* orthorhombic tantalum tungsten sulfide TaW<sub>3</sub>S<sub>8</sub> (space group Imm2): GFN1-xTB (tight binding) (remark: without LO-TO splitting) highest phonon wavenumber at q = 0 (without LO–TO splitting) 446 1/cm
* SrSc2ZrO6 (space group Pmc21): rigid-ion Morse (force field) (remark: without LO-TO splitting) highest phonon wavenumber at q = 0 (without LO–TO splitting) 831 1/cm
* Zr<sub>2</sub>CSn MAX phase: r²SCAN (remark: without LO-TO splitting) highest phonon wavenumber at q = 0 (without LO–TO splitting) 551 1/cm
* trigonal Si<sub>2</sub>GeSn (space group P3m1), biaxial ε<sub>∥</sub> = -2%, (0001) plane: SevenNet-0 (machine-learned potential) (remark: without LO-TO splitting) highest phonon wavenumber at q = 0 (without LO–TO splitting) 356 1/cm
* 3R-molybdenum diselenide, biaxial ε<sub>∥</sub> = -2%, (0001) plane: LDA (remark: without LO-TO splitting) highest phonon wavenumber at q = 0 (without LO–TO splitting) 357 1/cm [experiment: MoSe2 (bilayer, P63/mmc): highest zone-centre phonon 354 cm⁻¹ (few layers, 2 layers, 4 K, near-resonant Raman)]
* Cs2AgScF6 (space group Fm-3m): MACE-MPA-0 (machine-learned potential) (remark: without LO-TO splitting) highest phonon wavenumber at q = 0 (without LO–TO splitting) 469 1/cm
* AlSb (space group P4/mmm): PBEsol (remark: without LO-TO splitting) highest phonon wavenumber at q = 0 (without LO–TO splitting) 162 1/cm [experiment: AlSb (F-43m): highest zone-centre phonon 319 cm⁻¹ (infrared reststrahlen reflectivity)]
* monoclinic SrC<sub>2</sub>N<sub>2</sub>O<sub>2</sub> (space group C2/c): SevenNet-l3i5 (machine-learned potential) (remark: without LO-TO splitting) highest phonon wavenumber at q = 0 (without LO–TO splitting) 2236 1/cm